Simulation summary

KH3Se2O6 [Pbcn, No. 60], r2SCAN+rVV10 optimized structure | TASK | theoretical least direct gap: 5.82 eV; vs expt.: optical gap 4.9 eV (single crystal, 298 K, approximate value, optical absorption edge)
rhombohedral BiI3 [R-3, No. 148], r2SCAN+rVV10 optimized structure | DD-r2SCANH with spin-orbit coupling | theoretical least direct gap: 2.28 eV; vs expt.: smallest direct gap 1.96 eV (single crystal, spectroscopic ellipsometry)